Calculated properties

Crystal	Symmetry	Case	experiment	Theory	Remark	Volume per atom [Å³ per atom]
Sr<sub>3</sub>Ir<sub>2</sub>O<sub>7</sub>	Ccce	+1% uniaxial strain along [100]	-	SevenNet-l3i5 (machine-learned potential)	-	13.7
Ti<sub>6</sub>CN<sub>5</sub>	P2/m	-	-	GFN1-xTB (tight binding)	-	9.3
In<sub>2</sub>TeSe	Cm	-	-	rev-vdW-DF2	-	33.1
Si2GeSn	P-4m2	-2% biaxial strain in the (001) plane	-	PBEsol	-	23.4
BaI<sub>2</sub>	Pnma	-	volume 42.18 Å³/atom (diffraction)	PBEsol	-	40.3
B2 TiPd	Pm-3m	-	volume 16.08 Å³/atom (diffraction)	PBE	-	16.0
RuCuAl<sub>4</sub>	P4/nmm	+1% biaxial strain in the (001) plane	-	r²SCAN	-	16.4
Na<sub>3</sub>PS<sub>4</sub>	P-42<sub>1</sub>c	at 6 GPa	Na3PS4 (P-421c) at ambient pressure: volume 21.44 Å³/atom (300 K, diffraction)	PBEsol	-	17.9
CdHgPBr	Pmm2	at 2 GPa	-	SevenNet-l3i5 (machine-learned potential)	doubtful: it relaxed to a cell whose proportions differ from the given one's by over 8%	29.4
ReFePtNi	Pmmm	-	-	SevenNet-l3i5 (machine-learned potential)	not the ground state; doubtful: it relaxed to a cell whose proportions differ from the given one's by over 8%	13.0
rock-salt HfC	Fm-3m	-	-	r²SCAN	-	12.4
Ni3AgCu2Bi2	Pmm2	-1.6% uniaxial strain along [010]	-	SevenNet-0 (machine-learned potential)	doubtful: it relaxed to a cell whose proportions differ from the given one's by over 8%	16.7
La<sub>2</sub>ZnSiO<sub>6</sub>	P4/mmm	-	-	MACE-MPA-0 (machine-learned potential)	-	11.5
TiV	Pmmn	-	-	PBEsol	-	14.7
rock-salt InN	-	-	InN (P63mc): volume 15.39 Å³/atom (diffraction)	LDA	-	12.4
Cr<sub>2</sub>Fe<sub>2</sub>C	P4/mmm	+1% uniaxial strain along [001]	-	MACE-MPA-0 (machine-learned potential)	-	10.7
BiSbSe<sub>3</sub>	R3m	at 8 GPa	-	MACE-MPA-0 (machine-learned potential)	-	24.1
TiSiC<sub>2</sub>	P3m1	-	-	PET-OMAD-S (machine-learned potential)	-	11.6
Sc<sub>3</sub>Ga<sub>2</sub>N<sub>5</sub>	I4/mmm	-	-	PBEsol	-	10.6
Pt<sub>5</sub>Ni<sub>3</sub>Ge<sub>2</sub>Si<sub>6</sub>	Pm	-	-	PET-OMat-S (machine-learned potential)	-	14.5
HfSiO<sub>4</sub>	Cmmm	+2.4% biaxial strain in the (100) plane	unstrained HfSiO4 (I41/amd): volume 10.73 Å³/atom (diffraction)	PBE	-	10.7
Ge<sub>5</sub>SiN<sub>8</sub>	F-43m	-2% biaxial strain in the (001) plane	-	PBEsol	-	9.4
antifluorite Li<sub>2</sub>O	-	+0.8% biaxial strain in the (111) plane	unstrained Li2O (Fm-3m): volume 8.26 Å³/atom (diffraction)	r²SCAN	-	8.3
Zr<sub>3</sub>CN<sub>2</sub>	Immm	-	-	PBEsol	-	12.1
Cu2InGaSe4	I-4	+3% biaxial strain in the (100) plane	-	PBEsol	-	23.3
BiScO<sub>3</sub>	R3c	-	BiScO3 (C2): volume 13.73 Å³/atom (diffraction)	MACE-MPA-0 (machine-learned potential)	-	14.2
Sb4SeTe5	R-3m	-0.75% biaxial strain in the (001) plane	-	PBE+D3(BJ)	-	30.3
Mo	Fm-3m	-	Mo (Im-3m): volume 15.57 Å³/atom (diffraction)	LAK	-	16.6
GaTiTaO<sub>6</sub>	P4<sub>2</sub>nm	at 7.5 GPa	-	PBE	-	10.7
Se	Pm-3m	+2.4% biaxial strain in the (001) plane	unstrained Se (P21/c): volume 28.47 Å³/atom (173 K, diffraction)	PBE+SOC	-	24.5
AuBiH<sub>4</sub>	Cmmm	-	-	LDA	-	12.4
CoPdNi2Ge4	Pm	-0.75% uniaxial strain along [100]	-	PET-OMat-S (machine-learned potential)	-	14.3